First-principles data

With PBE+D3(BJ), we obtain for MoS4Sn (space group No. 187) (uniaxial [0001] strain of +4.5%, laterally clamped) a lowest zone-center optical phonon frequency (negative if imaginary) of 13.76 1/cm.
With HSE06 hybrid DFT, we obtain for Cl2Pb (space group No. 225) (-3% uniaxial deformation along [110]) a calculated minimum vertical band gap of 5.198 eV. Experiment gives unstrained Cl2Pb (orthorhombic, Pnma) a band gap of 4.86 eV (5 K, from n=1 and n=2 excitons, assumed hydrogenic, exciton series).
With GW (G0W0 from PBEsol), we obtain for AlBGaN3 (space group No. 156) (8 GPa) a calculated band gap E_g of 4.2 eV.
Calculations on SSeW (space group No. 187) ((0001) in-plane biaxial strain of -0.8%) with HSE06@PBE yield a calculated minimum vertical band gap of 2.155 eV. Experiment gives SSeW (alloy, P63/mmc) an optical gap of 1.77 eV (1 layer, micro-photoluminescence peak).